Mo2NiPt3 (space group Pmmn), neutral Ni vacancy, Ni-rich
functional: r2SCAN meta-GGA
ΔE<sub>f</sub>: 2.06 eV

spinel CoO<sub>2</sub>
functional: r2SCAN meta-GGA
formation energy from the elements: -0.97 eV per atom

Cu<sub>3</sub>KS<sub>2</sub> (space group P-3m1)
functional: DD-r2SCANH with spin-orbit coupling
E<sub>g</sub>^dir − E<sub>g</sub> (DD-r2SCANH): 0.28 eV

Sm5NiBi2 (space group I4/mcm)
functional: r2SCAN meta-GGA
remark: 4f levels left out
calculated bandgap energy: 0.00 eV

Li<sub>4</sub>MoO<sub>5</sub> (space group P-1)
functional: HSE06 hybrid DFT
calculated bandgap energy: 4.17 eV

ZnGa2GeN4 (space group Pmn21), Mg on Ga's site
functional: the study of a defect (r2SCAN, against HSE06's band edges, with one trapped carrier's self-interaction removed)
formation energy of the defect with the Fermi level at mid-gap, under growth conditions that favour it: 1.13 eV

Ti8C2N5 (space group Immm)
functional: DFT (PBEsol)
shear modulus μ: 176 GPa
E-modulus: 431 GPa

rocksalt ILi
functional: r2SCAN+rVV10
net magnetization: 0.00 μB per atom

Ba<sub>4</sub>Nb<sub>2</sub>O<sub>17</sub>Rb<sub>4</sub>TiW (space group P1)
functional: r2SCAN meta-GGA
formation energy from the elements: -2.73 eV per atom

BaY2CuO5 (space group Pnma)
functional: HSE06 hybrid DFT
calculated bandgap energy: 3.78 eV

CdTa<sub>3</sub> (space group C2/m), (001) surface
functional: r2SCAN meta-GGA
surface formation energy: 0.80 J m-2

Ge<sub>2</sub>HfO<sub>6</sub> (space group C2/c), (100) surface
functional: r2SCAN+rVV10
remark: about 0.7 eV less on a face of like energy
EA (semi-local DFT): 3.66 eV
ionization energy (IE) calculated with a semilocal XC functional: 8.31 eV

InS (space group R3m)
functional: HSE06 hybrid DFT
calculated smallest valence-to-conduction band separation at the same k-point: 1.65 eV
observed: InS (β, orthorhombic): smallest direct gap 2.58 eV

H<sub>2</sub>MoN<sub>4</sub>Os (space group Pm)
functional: r2SCAN+rVV10
volume: 9.0 Å³/atom

SrB2O4 (space group Pbcn)
functional: DFT (PBEsol)
bulk elastic modulus: 73 GPa

CaCl<sub>6</sub>K<sub>3</sub>Li (space group R-3c)
functional: r2SCAN+rVV10
formation energy from the elements: -2.38 eV per atom

Ga<sub>2</sub>MgTe<sub>4</sub> (space group I-4), (101) surface
functional: r2SCAN meta-GGA
remark: may be polar
surface formation energy: 0.38 J m-2

I<sub>6</sub>SnV<sub>2</sub> (space group P-31m)
functional: r2SCAN+rVV10
calculated density: 5.12 g/cm^3
ΔE vs. competing phases: 25 meV atom⁻¹
cohesive energy E<sub>c</sub>: 3.17 eV per atom

AlSbO4 (space group I41md)
functional: G₀W₀@r2SCAN (with r2SCAN's spin-orbit coupling added)
calculated G0W0+SOC direct band gap: 4.42 eV
calculated E<sub>g</sub>,dir − E<sub>g</sub> (G0W0+SOC): 0.00 eV

As<sub>4</sub>C<sub>12</sub>F<sub>31</sub>IN<sub>12</sub> (space group P1), (01-1) surface
functional: r2SCAN+rVV10
surface formation energy: 0.11 J m-2

PbPtF6 (space group R-3), interstitial H
functional: the study of a defect (r2SCAN+rVV10, against HSE06's band edges)
formation energy of the defect with the Fermi level at mid-gap, under growth conditions that favour it: 1.03 eV
formation energy of interstitial H⁺ with the Fermi level at the valence band maximum: -1.58 eV

GaRu<sub>3</sub>Sc<sub>4</sub> (space group Im-3m)
functional: r2SCAN meta-GGA
shear modulus μ: 62 GPa
E-modulus: 161 GPa

Aurivillius-phase Bi<sub>2</sub>CaO<sub>9</sub>Ta<sub>2</sub> (space group Cmc2<sub>1</sub>)
functional: r2SCAN meta-GGA
calculated density: 8.55 g/cm^3
ΔE vs. competing phases: -25 meV atom⁻¹
cohesive energy E<sub>c</sub>: 6.04 eV per atom

Al<sub>2</sub>GaIr<sub>3</sub>Sr (space group P4/nmm), (001) surface
functional: r2SCAN+rVV10
vacuum work function: 2.89 eV

LaO<sub>3</sub>Y (space group Cm)
functional: HSE06 hybrid DFT
formation energy from the elements: -3.57 eV per atom

BaO<sub>5</sub>Sn<sub>2</sub> (space group P-1)
functional: HSE06 hybrid DFT
calculated smallest valence-to-conduction band separation at the same k-point: 4.37 eV
calculated energy gap including spin-orbit interaction: 4.29 eV
calculated density: 5.78 g/cm^3
ΔE vs. competing phases: 17 meV atom⁻¹

BaNb2O6 (space group Pbcn)
functional: HSE06 hybrid DFT
calculated bandgap energy: 5.05 eV
observed: BaNb2O6 (C2221): band gap 3.77 eV (powder, diffuse reflectance)

AgH<sub>2</sub>P (space group I422)
functional: r2SCAN meta-GGA
net magnetization: 0.00 μB per atom

MoTeSe (space group P-3m1)
functional: r2SCAN+D4
shear modulus μ: 30 GPa
E-modulus: 72 GPa

Al2SiO5 (space group C2/c)
functional: HSE06 hybrid DFT
net magnetization: 0.00 μB per atom

AlBaO<sub>6</sub>SrTa (space group P4/nmm), (211) surface
functional: r2SCAN meta-GGA
surface formation energy: 1.29 J m-2

Ba<sub>2</sub>O<sub>4</sub>Ti (space group I4/mmm)
functional: HSE06 hybrid DFT
calculated bandgap energy: 3.29 eV